rev-vdW-DF2 run on Ge4Se3Te (P4mm) finished: average volume per atom = 24.1 Å^3/atom
r2SCAN run on tetragonal ZnLiPS4 (I-4, tetragonal), at a pressure of 2 GPa finished: average volume per atom = 20.2 Å^3/atom [measured: ZnLiPS4 (I-4) at ambient pressure: volume 20.96 Å³/atom (diffraction)]
PBEsol run on cubic Ti2PbSrO6 (Fm-3m, cubic), (001) in-plane biaxial strain of -1% finished: average volume per atom = 11.8 Å^3/atom
EAM (force field) run on CsCl-type ZrPt finished: average volume per atom = 19.7 Å^3/atom [measured: volume 18.13 Å³/atom (diffraction)]
PBE+D3(BJ) run on hexagonal ReSSe (P-6m2, hexagonal) finished: average volume per atom = 17.9 Å^3/atom
rev-vdW-DF2 run on cubic CoTe2 (Pa-3, cubic) finished: average volume per atom = 20.7 Å^3/atom [measured: CoTe2 (Pnnm): volume 21.60 Å³/atom (diffraction)]
LDA run on hexagonal NbTaN2 (P-6m2, hexagonal), uniaxially strained by +4.5% along [11-20] finished: average volume per atom = 10.8 Å^3/atom
PBE+rVV10L run on hexagonal MoN (P63/mmc, hexagonal), (0001) in-plane biaxial strain of -1% finished: average volume per atom = 9.9 Å^3/atom [measured: unstrained MoN (P63mc): volume 10.01 Å³/atom (diffraction)]
PBE run on orthorhombic Al2Ag2CoTi (Amm2, orthorhombic) finished: average volume per atom = 15.3 Å^3/atom
PBE run on β-Ta (P42/mnm, tetragonal), (001) in-plane biaxial strain of -0.5% finished: average volume per atom = 18.6 Å^3/atom [measured: unstrained Ta (P-421m): volume 18.34 Å³/atom (diffraction)]
MACE-MPA-0 (machine-learned potential) run on rhombohedral In2AsSb (R3m, rhombohedral), uniaxially strained by +1% along [1-100] finished: average volume per atom = 33.0 Å^3/atom
PBE run on In2AlSb3 (I-4m2) finished: average volume per atom = 34.7 Å^3/atom
PET-OMat-S (machine-learned potential) run on Nb4V2C3N3 (P3m1) finished: average volume per atom = 10.5 Å^3/atom
PBEsol run on Li2MnCoP2 (P-4m2), +1% biaxial strain in the (001) plane finished: average volume per atom = 13.3 Å^3/atom
PBEsol run on tetragonal NiSe (P42/mmc, tetragonal), uniaxially strained by -1.5% along [001] finished: average volume per atom = 18.1 Å^3/atom [measured: unstrained NiSe (P63/mmc): volume 15.55 Å³/atom (diffraction)]
MACE-MPA-0 (machine-learned potential) run on cubic Ir4InCuO8 (F-43m, cubic), uniaxially strained by +1.2% along [110] finished: average volume per atom = 12.4 Å^3/atom
LDA run on trigonal Mo3TiCN3 (P3m1, trigonal) finished: average volume per atom = 9.7 Å^3/atom
PET-MAD-S 1.6 (machine-learned potential) run on cubic Zr3N4 (Fd-3m, cubic) finished: average volume per atom = 13.6 Å^3/atom [measured: Zr3N4 (I-43d): volume 10.94 Å³/atom (diffraction)]
EAM (force field) run on C14 Laves phase Fe2Ti (P63/mmc, hexagonal), (0001) in-plane biaxial strain of -4.5% finished: average volume per atom = 12.6 Å^3/atom [measured: unstrained Fe2Ti (P63/mmc): volume 12.89 Å³/atom (diffraction)]
r2SCAN run on tetragonal Pd2SrAs2 (I4/mmm, tetragonal), (001) in-plane biaxial strain of +1% finished: average volume per atom = 20.1 Å^3/atom
CHGNet 0.3.0 (machine-learned potential) run on rhombohedral AlIn3N4 (R3m, rhombohedral) finished: average volume per atom = 14.7 Å^3/atom
PBEsol run on WNb (Cmmm) finished: average volume per atom = 16.4 Å^3/atom
PBEsol run on TaTiSi2 (R-3m), -3% biaxial strain in the (0001) plane finished: average volume per atom = 16.0 Å^3/atom
PBE run on rhombohedral ZnHgSe2 (R3m, rhombohedral), (11-20) in-plane biaxial strain of +2.4% finished: average volume per atom = 27.7 Å^3/atom
r2SCAN run on orthorhombic AlMo (Cmme, orthorhombic) finished: average volume per atom = 15.5 Å^3/atom
GFN1-xTB (tight binding) run on rhombohedral WTi4C5 (R-3m, rhombohedral), (0001) in-plane biaxial strain of +0.8% finished: average volume per atom = 9.6 Å^3/atom
rigid-ion Morse (force field) run on orthorhombic ZnMg3O4 (Imm2, orthorhombic), uniaxially strained by +1% along [100] finished: average volume per atom = 11.2 Å^3/atom
SevenNet-l3i5 (machine-learned potential) run on orthorhombic Ca3PBi (Pmm2, orthorhombic) finished: average volume per atom = 35.0 Å^3/atom
r2SCAN run on cubic In2Ge2O7 finished: average volume per atom = 10.5 Å^3/atom [measured: In2Ge2O7 (C2/m): volume 12.73 Å³/atom (300 K, diffraction)]
MACE-MPA-0 (machine-learned potential) run on Pd4SiGe3 (I4mm) finished: average volume per atom = 15.5 Å^3/atom
PBEsol run on YSc2In2N5 (Immm), -1% biaxial strain in the (100) plane finished: average volume per atom = 12.2 Å^3/atom
PET-OMAD-S (machine-learned potential) run on Sn2CGe (Pmm2) (remark: doubtful: it relaxed to a cell whose proportions differ from the given one's by over 8%) finished: average volume per atom = 21.7 Å^3/atom